Simulation summary

At the r2SCAN level, Y2AlSi2 [Immm] shows a volume per atom of 20 Å3/atom. Experiment gives it a volume of 20.17 Å³/atom (diffraction).

According to r2SCAN+U, CoTiNbO6 [R3] (no spin) has an enthalpy of formation of -2.4 eV atom⁻¹.

At the r2SCAN level, SrBCF [Cmce] shows a bulk modulus B_0 of 115 GPa.

According to r2SCAN+rVV10, Ba2GeAs2 [P21/c] has an enthalpy of formation of -1.1 eV atom⁻¹.

According to HSEsol, BiCuTeBr2 [Pnma] has an enthalpy of formation of -0.5 eV atom⁻¹.

At the HSE06 level, CsCuWS4 [I-4] shows a calculated E_g of 2.6 eV.

According to r2SCAN, CdMn6O8 [Fm-3m] has a calculated E_g of 0.0 eV.

At the r2SCAN level, LiCu2As2 [C2/m] shows an enthalpy of formation of -0.3 eV atom⁻¹.

According to r2SCAN+rVV10, Na2CuPS4 [I-42m] has a volume per atom of 19 Å3/atom.

According to r2SCAN, Cs2RbNa(O2)2 [C2] has a net magnetization of 0.0 μB per atom.

At the r2SCAN level, Li2UPt2 [I4/mmm] shows a volume per atom of 17 Å3/atom.

According to PBE, Ti2ON [R-3m] has a volume per atom of 10 Å3/atom.

According to HSE06, Bi2IBr [C2/m] has a calculated E_g of 1.1 eV. In experiments on BiBr0.5I0.5 (alloy, C2/m), the band gap is 0.1 eV (77 K, laser ARPES on cleaved).

At the r2SCAN level, Ba3Zr4SnO12 [R3m] shows a net magnetization of 0.0 μB per atom.

At the PBE level, CrRu2Ir5 [Cmmm] shows a net magnetization of 0.0 μB per atom.

At the r2SCAN+rVV10 level, MgPtS2 [C2/m] shows a mass per unit volume of 6.44 g cm⁻³, an energy above the convex hull of competing phases of 185 meV per atom and an E_coh per atom of 4.45 eV atom⁻¹.

At the HSEsol level, KZnP [P63/mmc] shows an enthalpy of formation of -0.5 eV atom⁻¹.

According to HSE06, La(CN2)Br [P21/m] has a calculated E_g of 4.5 eV.

At the r2SCAN level, VWRe2B4 [Pmm2] shows a bulk modulus B_0 of 343 GPa.

At the r2SCAN+rVV10 level, Ta2CCl2 [R-3m] (spin polarization neglected) shows a volume per atom of 16 Å3/atom.

At the r2SCAN level, Rb2TiF6 [P-3m1] shows an enthalpy of formation of -3.5 eV atom⁻¹.

According to PBE, ZnMnFe2O6 [R3] has an enthalpy of formation of -1.4 eV atom⁻¹.

At the an optimally tuned hybrid (PBE-based) level, RbLiCd3S4 [R3m] shows a short-range HFX fraction α_SR (tuned) of 40.3 % and a spread of the WF selected for tuning of 2.06 Å².

At the r2SCAN+rVV10 level, KCdCl3 [Pnma] shows a net magnetization of 0.0 μB per atom.